Compound & Symmetry & System & expt. & Functional & Remark & Work function Φ [eV] \\
\hline
Hf$_{2}$Ta$_{3}$C$_{5}$ (010) & Immm & 4.5-Å-thick slab & - & GGA-PBEsol & - & 3.26 \\
MgSiTe3 & R3m & sheet, 3 layers & - & r²SCAN & doubtful & 4.91 \\
L21 Ni$_{2}$MnIn (110) & - & 8.6-Å-thick slab & - & GGA-PBE & - & 4.45 \\
PdCo$_{2}$Si$_{6}$ (10-10) & P-3m1 & 6.5-Å-thick slab & - & optB86b-vdW & - & 5.09 \\
Ca$_{2}$Au$_{2}$Pb (100) & P4/mbm & 4.0-Å-thick slab & - & GGA-PBEsol & - & 3.38 \\
LaIrGe3 & I4mm & (100) surface, 8.9 Å film & - & revPBE & - & 3.84 \\
SnGe$_{2}$ (10-11) & P-3m1 & slab thickness 7.0 Å, H-passivated & - & GGA-PBE & - & 4.29 \\
SnSb$_{2}$Te$_{4}$ & - & Tl$_{\mathrm{Sn}}$ center in a sheet, in-plane biaxial strain ε = +1%, substitution fraction 1/4 & - & GGA-PBEsol & - & 5.05 \\
ε-FeSi-type NiSi (001) & - & 9.0-Å-thick slab & NiSi (Pnma): work function = 4.84 eV & GGA-PBE & - & 4.72 \\
WMoO6 & Amm2 & sheet, 1 layer & - & optB88-vdW & doubtful: the cell isn't fully relaxed & 8.32 \\
Ni2Cu3 & C2/m & (100) surface, 3.6 Å film & - & DFT-LDA & - & 5.08 \\
CoAg & - & (11-20) film, about 8 Å thick, with Cu for the outermost Ag & - & GGA-PBEsol & - & 4.50 \\
PtNiGe2 & P21/m & (010) surface, 3.6 Å film & - & DFT-LDA & - & 5.09 \\
PtPb$_{4}$ (101) & P4/nbm & 8.9-Å-thick slab & - & GGA-PBEsol & - & 3.87 \\
SnS$_{2}$ & - & Cl$_{\mathrm{S}}$ center in a sheet, substituted fraction x = 1/24 & - & GGA-PBEsol & - & 5.33 \\
HfZrN2 & P-6m2 & (11-20) surface, 4.7 Å film & - & GGA-PBE & - & 3.61 \\
TiMg (110) & Pm-3m & 7.1-Å-thick slab & - & r²SCAN & - & 4.22 \\
β-MoSi$_{2}$ (0001) & P6$_{2}$22 & 13.1-Å-thick slab & MoSi2 (I4/mmm): work function = 4.73 eV & r²SCAN & - & 4.11 \\
Zn$_{2}$In$_{2}$S$_{5}$ & P6$_{3}$mc & freestanding sheet, 1-layer & - & r2SCAN+D3(BJ) & doubtful & 3.70 \\
InGaP$_{2}$ (11-20) & R-3m & 3.7-Å-thick slab & - & GGA-PBEsol & - & 4.75 \\
bcc In (001) & - & 5.6-Å-thick slab & In (I4/mmm): work function = 4.12 eV & GGA-PBEsol & - & 4.21 \\
Tl (111) & Im-3m & 12.6-Å-thick slab & Tl (β, Im-3m): work function = 3.78 eV (polycrystal, 533 K, photoemission) & GGA-PBEsol & - & 3.69 \\
CuO & - & thin (101)-oriented layer, approximately 8 Å thick, with Se on the outermost O sites & - & GGA-PBEsol & doubtful: the cells may be in different spin or electronic states, so their differences needn't come from the stated change & 4.97 \\
GaP (0001) & R-3m & 19.3-Å-thick slab & GaP (F-43m): work function = 4.7 eV & PBEsol+SOC & - & 4.62 \\